Calculated properties

Compound, Symmetry, Method, Remark, Mean atomic volume [Å3/atom], experimental value
monoclinic Y₄Au₂MgGa, C2/m, PET-MAD-S 1.6 (machine-learned potential), doubtful, 23.8, -
cubic MgPtAgGa, F4̄3m, r2SCAN, -, 15.8, -
orthorhombic CaMg₅Ag₂, Immm, MACE-MPA-0 (machine-learned potential), -, 23.6, -
trigonal Cu₂ZrAs₂, P3̄m1, r2SCAN, -, 17.1, -
tetragonal ZrTaSi, I4/mmm, r²SCAN+SOC, -, 18.1, -
hexagonal RbMo₃Se₃, P6₃/m, PBEsol, -, 23.8, -
trigonal IrNi₂Sb₆, P3̄1m, PBEsol, -, 21.2, -
tetragonal ordered Zn₀.₅Cd₀.₅SnAs₂, I4̄, r2SCAN, -, 26.8, -
YPt2Sn, P63/mmc, PBEsol, -, 19.7, -
tetragonal TaMo₂C₂, P4/mbm, TM, -, 11.3, -
monoclinic Ni₃AgSn₂Bi, Cm, PET-OMat-S (machine-learned potential), -, 18.3, -
orthorhombic BaVNiAsP, C222₁, r2SCAN, -, 20.4, -
monoclinic ZrIr₃Ge₄, Pm, PBEsol, -, 16.4, -
monoclinic ordered SrSnSe₀.₅S₁.₅, Cm, HSE06, -, 27.5, -
monoclinic TaRh₂, C2/m, r2SCAN, -, 15.1, -
Sc4Ge2N, I4/mmm, r2SCAN, -, 18.3, -
monoclinic Ag₇AuAl₂Sb, Cm, HSE06, -, 17.9, -
orthorhombic NbMo₂Pt, Ama2, r2SCAN, -, 16.1, -
monoclinic CaBiSbO₄, Cm, LDA, -, 15.7, -
cubic BaGe₂ (barium digermanide), P4₃32, PBEsol, -, 27.3, BaGe2 (I41/amd): volume 27.93 Å³/atom (diffraction)
orthorhombic Nb₂O₅ (niobium(V) oxide), Pmmn, PET-OMAD-S+D3(BJ) (machine-learned potential), -, 13.8, Nb2O5 (C2/c): volume 11.91 Å³/atom (diffraction)
rhombohedral V₃PtS₇Te, R3m, r2SCAN, -, 19.5, -
Sc6Au5Ag, Cmmm, SevenNet-0 (machine-learned potential), -, 19.9, -
tetragonal Ti₃Au₄, I4/mmm, r2SCAN, doubtful, 16.8, -